DFT results

Task: estimate the DFT (LDA) result for pyrite FeS2 (Pa-3).
Answer: calculated band gap 0.19 eV

Task: estimate the PBE0 result for antifluorite Rb2O.
Answer: calculated band gap 3.37 eV

Task: estimate the DD-RSH-CAM with spin-orbit coupling result for cotunnite-type SnCl2 (Pnma) (on the r2SCAN+rVV10 structure).
Answer: calculated band gap 4.52 eV
In experiments on it, the band gap is 3.9 eV.

Task: estimate the HISS result for BaGa4Se7 (Pc) (using the r2SCAN-rVV10 relaxed structure).
Answer: calculated band gap 3.00 eV
In the lab, it shows a band gap of 2.91 eV (80 K).

Task: estimate the DFT-HSE06 result for tetragonal KHF2.
Answer: calculated band gap 9.20 eV

Q: What does DFT-HSE06 give for phenakite-type Li2BeF4?
A: The calculated band gap is 9.96 eV.

Task: estimate the DFT-HSE06 result for InSb2Se4Br (C2/m).
Answer: calculated band gap 1.70 eV
Experiment gives InSb2Se4Br (C2/m) a band gap of 1.35 eV (UV-vis diffuse reflectance).

Task: estimate the AM05 result for KCu4AsS4 (P2_1).
Answer: calculated band gap 1.17 eV

Q: What does DFT-HSE06 give for claudetite (As2O3) (P2_1/c) (using the r2SCAN-rVV10 relaxed structure)?
A: The calculated band gap is 5.02 eV.
Measurements on it find a band gap of 4.0 eV (monoclinic).

Task: estimate the r2SCAN0 result for B20 RuGe (P213).
Answer: calculated band gap 1.36 eV
Measurements on it find a band gap of 0.15 eV (B20 cubic, ceramic, electrical resistivity).

Task: estimate the BEEF-vdW result for CeN (Fm-3m).
Answer: calculated band gap 0.00 eV
As measured, it has a band gap of 0 eV (a metal, no gap).

Q: What does revPBE+D3 give for NaMgF3 (Pnma)?
A: The calculated band gap is 7.10 eV.